Simulation summary

Crystal  Symmetry  Case  Method  Remark  Result  measured
wurtz-stannite Cu2CdSiSe4  -  -  hybrid DFT (HSE06)  -  computed VBM–CBM gap 1.6 eV  -
KNCO  R3m, #160  -  DFT (PBEsol)  -  volume per atom 20 Å3/atom  -
La3Cu3Sb4  I-43d  -1.5% biaxial strain in the (110) plane  DFT (PBEsol)  -  volume per atom 23 Å3/atom  -
C6H8N2O2  P21/c  at 1.5 GPa  BEEF-vdW  -  volume per atom 9 Å3/atom  C6H8N2O2 (P21/c) at ambient pressure: volume 8.64 Å³/atom (173 K, diffraction)
MgPd3  Pmmn, #59  under 12 GPa  DFT (r2SCAN)  -  maximum distance from Pd to its first-shell neighbors 2.767 angstrom; relative change in volume ΔV/V0 -6.792 %  -
Ta2FeCo2  Immm, #71  -  SevenNet-l3i5 (machine-learned potential)  -  lowest ω_opt(Γ) (< 0 if imaginary) 71.27 cm^-1  -
CoCu2  P2_1/m, #11  -  DFT (r2SCAN)  not the ground state; doubtful: it includes the strain energy of another functional's geometry  ΔEf 0.2 eV per atom  -
Ag3AuSb4Te4  P-1, #2  ordered P-1 structure with 33% unlike-atom pairs  hybrid DFT (HSE06)  -  computed VBM–CBM gap 0.0 eV  -
LaNiRuGe2  I-4m2  -  MACE-MPA-0 (machine-learned potential)  -  Hill shear modulus 43.71 GPa; VRH-averaged elastic modulus E 112.5 GPa; C11 144.9 GPa; C12 45.31 GPa; C13 73.70 GPa; C33 114.3 GPa  -
Ba2PtNiO6  Fm-3m, #225  -  DFT (PBEsol)  -  volume per atom 13 Å3/atom  -
Hf2PtGe  P21/m  -  HISS  -  computed VBM–CBM gap 0.0 eV  -
LaCrCl2F4  I4/mmm, #139  collinear AFM, moments changing sign from one (101) plane to the next  PBE0  -  computed VBM–CBM gap 5.2 eV  -